Computed values

## Ti3AlC2 [P63/mmc], -1.5% uniaxial strain along [0001]
PBE results
average DOS within approximately ±0.4 eV of the Fermi level: 0.319 states/eV per atom
ΔE vs. the undeformed cell: 2.836 meV per atom
uniaxial stress (+ tensile, − compressive): -4.203 GPa

## Li2NiZrO4 [C2/m, monoclinic], uniaxial [010] strain of -1.6%
MACE-MPA-0 (machine-learned potential) results
volume: 10.2 A^3/atom

## Hg4SSeTe2 [P4/mmm, tetragonal]
SevenNet-l3i5 (machine-learned potential) results
ΔHf: 0.01 eV per atom

## Mg2ZrTiO6 [Fm-3m, cubic]
HSE06 results
computed direct band gap: 2.496 eV

## TiWO5 [Pm], at 7.5 GPa
PBEsol results
volume: 11.3 A^3/atom

## orthorhombic perovskite BaTiO3, uniaxial [100] strain of +3%
GW (G₀W₀@PBE) results
computed direct band gap: 4.051 eV
observed: unstrained BaTiO3 (P4mm): smallest direct gap = 3.05 eV (298 K, optical absorption)

## Na2TaNbO6 [Fm-3m]
r2SCAN results
ΔHf: -2.83 eV per atom

## PtPdNi2Ge4 [Pm, monoclinic]
PET-OMat-S (machine-learned potential) results
volume: 15.3 A^3/atom

## CdSiSeTe2, 2D slab
PBEsol results
remark: doubtful
average DOS within approximately ±0.2 eV of the Fermi level: 0.359 states/eV per atom

## TaW5N6 [P3m1]
PBE results
volume: 12.1 A^3/atom

## VNbO4 [Cmmm]
PBE results
ΔHf: -2.51 eV per atom

## HfZrC2O8 [I-4m2, tetragonal]
PBEsol results
remark: doubtful: the k-points may have missed a band edge, or a crossing of bands
mh* (harmonic average over directions): 2.143 mₑ

## GeSi2N4 [P2_1/m, monoclinic], (001) biaxial strain, ε = +2%
SevenNet-0 (machine-learned potential) results
ΔE vs. the undeformed cell: 10.08 meV per atom
avg. in-plane stress (+ = tension): 7.029 GPa

## TiTaWN3 [Pm, monoclinic]
MACE-MPA-0 (machine-learned potential) results
ΔHf: -0.97 eV per atom

## YLaAl2O6 [P-3m1, trigonal]
PBE results
wavenumber of the lowest-lying optical phonon at the Brillouin zone centre (negative if imaginary): 99.13 cm-1

## tetragonal PbTiO3 [P4mm, tetragonal], (001) biaxial strain, ε = +2%
PBE results
perpendicular strain ε⊥ along the (001) normal: -4.825 %

## CsGeBrI2 [Cm, monoclinic]
PBEsol results
incompressibility: 14 GPa

## SiO2 [I-4, tetragonal], (110) biaxial strain, ε = +0.75%
PET-OMAD-S (machine-learned potential) results
ΔE vs. the undeformed cell: 0.264 meV per atom
avg. in-plane stress (+ = tension): 0.375 GPa

## ordered FeGe0.5Si0.5 [P-6m2, hexagonal], (0001) biaxial strain, ε = +2%
PBEsol results
volume: 13.5 A^3/atom

## SrTiO3 [P6_3/mmc, hexagonal], (0001) biaxial strain, ε = +1.2%
rigid-ion Morse (force field) results
volume: 12.8 A^3/atom
observed: unstrained SrTiO3 (Pm-3m): volume = 11.85 Å³/atom (diffraction)

## SnGeSi10 [Cm, monoclinic], shear strain of +2.25% between the [001] and [010] directions
PBE0@PBE results
computed direct band gap: 1.665 eV

## TlBiS2 [R-3m, rhombohedral], under 4 GPa
r2SCAN results
cell parameter a: 4.032 angstrom
c: 21.60 angstrom
density: 7.819 g/cm^3
mean nearest-neighbour distance: 2.878 angstrom
shortest Tl–neighbor distance in the first coordination shell: 3.091 angstrom
distance from thallium to the furthest atom in its first coordination sphere: 3.091 angstrom
observed: TlBiS2 (rhombohedral, R-3m) at ambient pressure: a = 4.15 Å

## In5SbSe2Te7 [P3m1, trigonal]
r²SCAN+rVV10 results
computed energy band gap: 0.00 eV

## Co2PdNi2 [R-3m]
SevenNet-l3i5 (machine-learned potential) results
Hill shear modulus: 80.87 GPa
isotropic Young's modulus in the Voigt–Reuss–Hill (VRH) scheme: 212.6 GPa
elastic tensor component C11: 321.9 GPa
elastic tensor component C12: 138.0 GPa
elastic tensor component C13: 108.9 GPa
elastic tensor component C33: 360.3 GPa

## Co3Ni3Sn4TeS3 [Cm, monoclinic], uniaxial [010] strain of -1.6%
PBE results
average DOS within approximately ±0.4 eV of the Fermi level: 0.648 states/eV per atom
ΔE vs. the undeformed cell: 1.404 meV per atom
uniaxial stress (+ tensile, − compressive): -1.830 GPa

## Sc2Sb2S3Te3 [Cm]
PBE results
computed energy band gap: 0.54 eV

## HfNbO4 [Pc, monoclinic]
SevenNet-l3i5 (machine-learned potential) results
remark: without LO-TO splitting
highest Γ-point phonon frequency: 627 cm-1

## YVO3 [Imma, orthorhombic]
CHGNet 0.3.0 (machine-learned potential) results
remark: without LO-TO splitting
highest Γ-point phonon frequency: 707 cm-1

## ZrWN2 [P-6m2, hexagonal]
PBE results
cell parameter a: 2.956 angstrom
c: 5.954 angstrom
density: 11.17 g/cm^3
mean nearest-neighbour distance: 2.213 angstrom

## Ir2PtNi [P3m1, trigonal]
PBEsol results
average DOS within approximately ±0.2 eV of the Fermi level: 1.482 states/eV per atom
Fermi velocity averaged over the Fermi surface: 3.120 10⁵ m/s

## ordered In0.25Ga0.75Sb [P-43m, cubic]
MACE-MPA-0 (machine-learned potential) results
volume: 31.4 A^3/atom

## GeBiSbSe4 [R3m, rhombohedral]
r2SCAN results
average DOS within approximately ±0.2 eV of the Fermi level: 0.373 states/eV per atom